DFT results

tetragonal ZrSiS in P4/nmm / vdW-DF3-opt2 / K_0 136 GPa [lab value: bulk modulus = 141 GPa (tetragonal PbFCl-type, high-pressure synchrotron XRD)]
hexagonal CsMnBr₃ in P6₃/mmc / DFT (LDA) / K_0 22 GPa
YbAgGe in P-62m / r2SCAN+D3 / K_0 81 GPa
α-Fe₂O₃ / hybrid DFT (HSE06) / K_0 220 GPa [lab value: bulk modulus = 206.6 GPa (hematite, 298 K, adiabatic)]
monoclinic CuMnO₂ in C2/m / DFT (LDA) / K_0 213 GPa [lab value: bulk modulus = 116 GPa (monoclinic distorted delafossite, powder, synchrotron XRD in diamond anvil cell)]
α-BiB3O6 in C2 / r2SCAN0 / K_0 55 GPa [lab value: bulk modulus = 38 GPa (high-pressure powder XRD)]
cubic AuIn₂ in Fm3̄m / BEEF-vdW / K_0 41 GPa
cyanospinel K₂Hg(CN)₄ / rev-vdW-DF2 / K_0 17 GPa
scheelite LiYF₄ / DFT (r2SCAN) / K_0 87 GPa [lab value: bulk modulus = 81 GPa (Voigt average of ultrasonic elastic constants)]
YGG (Y₃Ga₅O₁₂) / r2SCANh / K_0 181 GPa [lab value: bulk modulus = 175 GPa (garnet, single crystal, from measured elastic constants, Brillouin scattering)]
beta-GaS / r2SCAN+D3, Reuss's bound, as under hydrostatic pressure / K_0 29 GPa [lab value: bulk modulus = 37 GPa]
PbAlO(BO3) in Pnma / vdW-DF2, Reuss's bound, as under hydrostatic pressure / K_0 64 GPa